DFT results

trigonal RbCu₃SSe in P3m1, no. 156 was studied in DFT (PBEsol), where its ΘD (elastic) equals 179.6 K. tetragonal NaAgPo in P4/nmm, no. 129 was studied in DFT-LDA, where its atomic volume equals 25.2 A^3/atom. rhombohedral MgHg₄SSe₄ in R3m, no. 160 was studied in HSE06 hybrid DFT, where its computed direct gap Eg,dir equals 0.302 eV and its mh* (harmonic average over directions) equals 0.093 m_0. triclinic KGaSnSeS₃ in P1, no. 1 was studied in HSE06 hybrid DFT, where its atomic volume equals 29.6 A^3/atom. In experiments on TaAl3 (I4/mmm), the volume is 15.75 Å³/atom (293 K, diffraction). D022 tantalum trialuminide was studied in SCAN, where its atomic volume equals 15.5 A^3/atom. Within DFT (PBEsol), tetragonal ZrTi₂AgIn₂ in I4/mmm, no. 139 is found to have a ΔHf of -0.18 eV atom⁻¹. When KTa0.5Nb0.5O3 (alloy) is measured, the refractive index is 2.275 (film, at 488 nm). Within r2SCAN meta-GGA, orthorhombic K₂TaNbO₆ in Imm2, no. 44 ((010) plane strained biaxially by -1%) is found to have a lowest q = 0 optical phonon frequency ν_opt (minus sign if imaginary) of -152.2 1/cm and a directionally averaged long-wavelength refractive index of 2.300. Within PET-OMat-S (machine-learned potential), monoclinic Sn₃SSe₂ in C2/c, no. 15 (lattice fixed to that of Pb₃SSe₂) (remark: without LO-TO splitting) is found to have an ω_max(Γ) of 151 1/cm. tetragonal In₂GaP₂As in I-4m2, no. 119 ((001) plane strained biaxially by +1.5%) was studied in r2SCAN meta-GGA, where its total energy per atom referenced to zero strain equals 3.320 meV per atom and its average in-plane stress (tensile positive) equals 1.445 GPa. Within optB88-vdW, HfSSe in P63mc is found to have a lowest q = 0 optical phonon frequency ν_opt (minus sign if imaginary) of 30.82 1/cm. tetragonal AlB₃N₄ in P-4m2, no. 115 (-1.5% [110] uniaxial strain) was studied in r2SCAN meta-GGA, where its lowest q = 0 optical phonon frequency ν_opt (minus sign if imaginary) equals 290.4 1/cm, its lattice thermal conductivity (κxx + κyy + κzz)/3 at 300 K equals 241.9 W/mK, its phonon thermal conductivity perpendicular to the c-axis at 300 K equals 282.5 W/mK, its c-axis phonon thermal conductivity κph at T = 300 K equals 160.6 W/mK and its κl,avg (300 K, no isotope scattering) equals 271.7 W/mK. Within vdW-DF, monoclinic CdSbS₂Br in C2/m, no. 12 is found to have a ΔHf of -0.82 eV atom⁻¹.